Within HSEsol, In₂ZrBr₆ (space group Fm-3m, #225) is found to have a net magnetic moment μ of 0.00 μ_B/atom.

Within r2SCAN, Na2MgSn (space group F-43m) is found to have a formation energy from the elements of -0.25 eV per atom.

GdYSe₂S (space group Cmcm, #63) was studied in r²SCAN+rVV10, where its maximum atomic magnetic moment μ_max equals 6.98 μ_B, its magnetization equals 0.66 T and its energy advantage of parallel spin alignment over the best alternative arrangement equals 0.0 meV per magnetic atom.

CsMnFeTe₃ (space group Pmm2, #25) was studied in r2SCAN, where its maximum atomic magnetic moment μ_max equals 4.23 μ_B, its magnetization equals 0.00 T, its magnitude of the spin polarisation P at the Fermi energy equals 0.0 % and its energy advantage of parallel spin alignment over the best alternative arrangement equals -190 meV per magnetic atom.

YB₂C₂ (space group Pbam, #55) was studied in PBE, where its cell volume per atom equals 10.6 Å³/atom.

CdTe (space group P6₄22, #181) was studied in HSE06, where its calculated bandgap equals 0.92 eV. Experiment gives CdTe (F-43m) a band gap of 1.45 eV (bulk).

Within r2SCAN, theta-CuGa₂ (space group P4/mmm, #123) is found to have a cell volume per atom of 15.2 Å³/atom. When CuGa2 (P4/mmm) is measured, the volume is 15.59 Å³/atom (diffraction).

GdBiThO₂ (space group Cmcm, #63) was studied in r2SCAN, where its calculated min. direct gap equals 0.71 eV.